## 4H-SnS2 (space group P63mc)
vdW-DF-C09 results
volume: 22.6 Å^3/atom

## Zn$_{2}$Rh$_{3}$Sb (space group P$\bar{3}$m1)
BEEF-vdW results
volume: 15.2 Å^3/atom

## ZrSi$_{3}$C$_{4}$ (space group P$\bar{4}$m2)
GFN1-xTB (tight binding) results
volume: 12.5 Å^3/atom

## MgCd$_{2}$S$_{2}$Te (space group I$\bar{4}$m2)
LDA results
volume: 25.7 Å^3/atom

## KNS$_{3}$ (space group R3m)
r2SCAN results
volume: 24.2 Å^3/atom

## Ti$_{5}$Cd (space group P$\bar{6}$m2), pressurized to 10 GPa
OFR2 results
volume: 16.2 Å^3/atom

## PtPb2 (space group Fm-3m)
PBEsol results
volume: 25.2 Å^3/atom

## Sr2OBrI (space group C2/m)
r2SCAN results
volume: 33.3 Å^3/atom

## Mg2PbSiSb4 (space group I-4), +0.8% biaxial strain in the (001) plane
r2SCAN results
volume: 33.4 Å^3/atom

## ScY2Ga2N5 (space group R3m)
r2SCAN results
volume: 14.7 Å^3/atom

## MnPtNi2 (space group C2/m)
r2SCAN results
volume: 12.6 Å^3/atom

## Al$_{2}$Au$_{2}$Se$_{3}$Te (space group C2), pressurized to 2 GPa
r2SCAN results
volume: 24.6 Å^3/atom

## TaNi2Al (space group Immm)
HSE06 results
volume: 13.1 Å^3/atom

## BiYNa$_{2}$O$_{4}$ (space group P2/m)
rev-vdW-DF2 results
volume: 14.5 Å^3/atom

## orthorhombic mercury(II) oxide
r2SCAN+D3(BJ) results
volume: 16.3 Å^3/atom
measured: volume = 16.07 Å³/atom (diffraction)

## BaSrPt2As2 (space group P-3m1)
PBEsol results
volume: 24.2 Å^3/atom